With r²SCAN+U, we obtain for Ni2Te3O8 in C2/c a volume of 14 Å³ per atom.
Calculations on MgPtP in Pnma (no spin) with r²SCAN+rVV10 yield a volume of 16 Å³ per atom.
With r²SCAN, we obtain for BiOF in Pbcm a volume of 15 Å³ per atom. As measured, BiOF (P4/nmm) has a volume of 14.57 Å³/atom (diffraction).
With r²SCAN, we obtain for cobalt germanide (Co₃Ge₂) in Pmma a volume of 12 Å³ per atom.
Calculations on C₄N₆ in Cmce with r²SCAN+rVV10 yield a volume of 13 Å³ per atom. In experiments on it, the volume is 14.21 Å³/atom (150 K, diffraction).
Calculations on TaSBr in F4̄3m with r²SCAN yield a volume of 23 Å³ per atom.
With r²SCAN+U, we obtain for Ca₃Fe₂Zr₂SiO₁₂ in I4₁/acd a volume of 13 Å³ per atom.
With r²SCAN+U+rVV10, we obtain for calcium vanadium chloride (Ca₂VCl₆) in C2/m a volume of 25 Å³ per atom.
Calculations on intermetallic MnRh in Pm3̄m with r²SCAN yield a volume of 14 Å³ per atom. In the lab, it shows a volume of 14.10 Å³/atom (diffraction).
With r²SCAN+rVV10, we obtain for lithium tin telluride (LiSn₂Te₃) in P3̄m1 a volume of 29 Å³ per atom.
Calculations on cerium zinc arsenide (Ce₂ZnAs₄) in Cmm2 with r²SCAN+rVV10 yield a volume of 23 Å³ per atom.
With r²SCAN+rVV10, we obtain for Sc₄SbTe₃ in Cmmm a volume of 25 Å³ per atom.
Calculations on La4Cu3Sb8 in I-42m with r²SCAN yield a volume of 27 Å³ per atom.
Calculations on antiperovskite Sc₃AlC with r²SCAN yield a volume of 18 Å³ per atom.
With r²SCAN, we obtain for monoclinic RbTaO₃ in C2/m a volume of 17 Å³ per atom. Experimentally, RbTaO3 (C2/m) has a volume of 16.53 Å³/atom (diffraction).
Calculations on intermetallic Na₁₂Hg in Im3̄ with r²SCAN yield a volume of 35 Å³ per atom.